Simulation summary

Task: estimate the r²SCAN result for CaCuHgF7 (R-3, rhombohedral).
Answer: largest atom-resolved magnetic moment 1.20 μ_B, magnetic polarization J 0.00 T and energetic preference for ferromagnetism over the lowest-lying alternative ordering -2 meV per magnetic atom

Experimentally, MnCoP (Pnma) has a saturation moment per atom of 1 μB (approximate).
Q: What does GGA-PBE give for MnCoP (F-43m)?
A: The largest atom-resolved magnetic moment is 1.91 μ_B, the magnetic polarization J is 0.00 T, the magnitude of the spin polarization at the Fermi level is 0.0 % and the energetic preference for ferromagnetism over the lowest-lying alternative ordering is -18.9 meV per magnetic atom.

Q: What does r²SCAN give for Ti4Co7Si4 (P-43m)?
A: The largest atom-resolved magnetic moment is 1.22 μ_B, the magnetic polarization J is 0.33 T and the magnitude of the spin polarization at the Fermi level is 65 %.

Task: estimate the r2SCAN+U result for MgNiTc2O6 (R3, rhombohedral).
Answer: largest atom-resolved magnetic moment 1.67 μ_B and energetic preference for ferromagnetism over the lowest-lying alternative ordering -166 meV per magnetic atom

Task: estimate the r2SCAN+U result for CuVF8 (C2/m, monoclinic).
Answer: largest atom-resolved magnetic moment 1.16 μ_B, magnetic polarization J 0.00 T and energetic preference for ferromagnetism over the lowest-lying alternative ordering -144.1 meV per magnetic atom

Experiment gives Ba2FeMoO6 (Fm-3m) an ordered moment of 4.1 μB (for Fe, 10 K, neutron powder diffraction) and a saturation moment per atom of 0.372 μB (polycrystal, 10 K, SQUID magnetometry).
Task: estimate the GGA-PBE result for double perovskite Ba2FeMoO6 (Fm-3m).
Answer: largest atom-resolved magnetic moment 3.55 μ_B, magnetic polarization J 0.35 T, magnitude of the spin polarization at the Fermi level 100 % and energetic preference for ferromagnetism over the lowest-lying alternative ordering 80 meV per magnetic atom

Experiment gives CuCl2 (monoclinic layered, C2/m) an ordered moment of 0.5 μB (for Cu, 2 K, neutron powder diffraction).
Task: estimate the r²SCAN result for CuCl2 (P21/c).
Answer: largest atom-resolved magnetic moment 0.49 μ_B, magnetic polarization J 0.00 T and energetic preference for ferromagnetism over the lowest-lying alternative ordering -58.1 meV per magnetic atom

Task: estimate the r2SCAN+U+rVV10 result for CoO(OH)2 (P2_12_12_1, orthorhombic).
Answer: largest atom-resolved magnetic moment 0.63 μ_B, magnetic polarization J 0.00 T and energetic preference for ferromagnetism over the lowest-lying alternative ordering -37 meV per magnetic atom